NbW4S8Se2 [Cm], 2D sheet, 1 ML
functional: SG4
remark: doubtful: it includes the strain energy of another functional's geometry
ΔE_f: -0.86 eV/atom

Sc3Ga4AlAs8 [Pm]
functional: LDA
remark: doubtful: it includes the strain energy of another functional's geometry
ΔE_f: -0.45 eV/atom

LaPt4Ni [P6/mmm]
functional: r²SCAN
ΔE_f: -0.78 eV/atom

PdNi2Sn4 [C2/m]
functional: r2SCAN+rVV10
remark: doubtful: it includes the strain energy of another functional's geometry
ΔE_f: -0.30 eV/atom

Heusler TiCo2Si
functional: HSE06
remark: doubtful: it includes the strain energy of another functional's geometry
ΔE_f: -0.78 eV/atom
experiment: formation enthalpy = -245.6 kJ/mol (powder, 298 K, high-temperature direct synthesis calorimetry)

ordered Rb2Al1.5In1.5 [Imm2]
functional: r2SCAN+D3(BJ)
remark: doubtful: it includes the strain energy of another functional's geometry
ΔE_f: -0.09 eV/atom

SrMgSn [Pnma]
functional: LAK
remark: doubtful: it includes the strain energy of another functional's geometry
ΔE_f: -0.53 eV/atom

Ti3Pt2NiSi3 [P3m1]
functional: r²SCAN
ΔE_f: -0.96 eV/atom

HfZr2N3 [P21/m]
functional: r²SCAN
ΔE_f: -1.93 eV/atom

MgCu2I4 [I-42m]
functional: PET-MAD-S 1.6 (machine-learned potential)
ΔE_f: -0.74 eV/atom

Ni3Au2CuSn6 [P-31m]
functional: N12
remark: doubtful: it includes the strain energy of another functional's geometry
ΔE_f: -0.25 eV/atom

Ba2Hf3O8 [C2/m]
functional: r²SCAN
ΔE_f: -3.69 eV/atom